Experimentally, unstrained CaTe (B1, Fm-3m) has a density of 4.33 g/cm³. Experimentally, unstrained CaTe (rocksalt, Fm-3m) has a = 6.345 Å. DFT-PBEsol gives rocksalt CaTe [Fm-3m, No. 225] (-3% biaxial strain in the (111) plane) a cell length a of 6.222 Å, a density ρ of 4.633 g cm⁻³, a mean nearest-neighbor separation of 3.111 Å, a smallest first-neighbour distance of tellurium of 3.111 Å, a longest Te bond length in the first coordination shell of 3.111 Å and a lattice strain perpendicular to the (111) planes of 2.573 %. Measurements on RuAl (Pm-3m) find a = 2.992 Å (quoted from Fleischer et al.) and a density of 7.95 g/cm³ (B2). DFT-r2SCAN predicts that CsCl-type RuAl has a cell length a of 2.983 Å, a density ρ of 8.013 g cm⁻³, a mean nearest-neighbor separation of 2.583 Å and an average bond length from Al to its 8 closest atoms of 2.583 Å. In the lab, KHF2 (I4/mcm) shows a = 5.67, c = 6.81 Å (tetragonal) and a density of 2.37 g/cm³ (tetragonal, 298 K). DFT-PBEsol gives α-KHF2 [I4/mcm, No. 140] a cell length a of 5.616 Å, a unit-cell parameter c of 6.733 Å, a density ρ of 2.443 g cm⁻³ and a mean nearest-neighbor separation of 1.544 Å. DFT-PBEsol gives Zr2CN [P-3m1, No. 164] a cell length a of 3.209 Å, a unit-cell parameter c of 5.507 Å, a density ρ of 7.047 g cm⁻³ and a mean nearest-neighbor separation of 2.304 Å. Experiment gives SrCd2As2 (P-3m1) a = 4.46, c = 7.42 Å. DFT-PBEsol predicts that SrCd2As2 [P-3m1, No. 164] has a cell length a of 4.441 Å, a unit-cell parameter c of 7.337 Å and a density ρ of 6.125 g cm⁻³. DFT-r2SCAN gives GaBAsSb [R3m, No. 160] (+0.8% biaxial strain in the (0001) plane) a cell length a of 3.887 Å, a unit-cell parameter c of 19.07 Å, a density ρ of 5.533 g cm⁻³, a mean nearest-neighbor separation of 2.236 Å, a smallest first-neighbour distance of arsenic of 2.083 Å and a longest As bond length in the first coordination shell of 2.083 Å. Experiment gives Rh (Fm-3m) a = 3.805 Å (fcc) and a density of 12.4 g/cm³ (cubic). DFT-PBEsol predicts that Rh has a cell length a of 3.780 Å, a density ρ of 12.66 g cm⁻³, a mean nearest-neighbor separation of 2.673 Å and an average bond length from Rh to its 12 closest atoms of 2.673 Å. Experimentally, unstrained AlN (P63mc) has a = 3.111, c = 4.98 Å. Experimentally, unstrained AlN (hexagonal, P63mc) has a density of 3.26 g/cm³ (theoretical). DFT-PBEsol predicts that AlN (+1% biaxial strain in the (0001) plane) has a cell length a of 3.146 Å, a unit-cell parameter c of 4.958 Å, a density ρ of 3.203 g cm⁻³, a mean nearest-neighbor separation of 1.904 Å, a smallest first-neighbour distance of aluminum of 1.904 Å and a longest Al bond length in the first coordination shell of 1.908 Å.